InBN<sub>2</sub> in R3m, No. 160, at p = 2.5 GPa by HSE06@PBE => calculated band-gap energy 1.93 eV
3R-MoSe<sub>2</sub> by GFN1-xTB (tight binding) (remark: doubtful: it relaxed to a cell whose proportions differ from the given one's by over 8%) => calculated band-gap energy 1.00 eV; vs experimental value: MoSe2 (3-layer polytype, R3m): optical gap = 1.4 eV (nanostructure, 2 layers, 4 K, photoluminescence)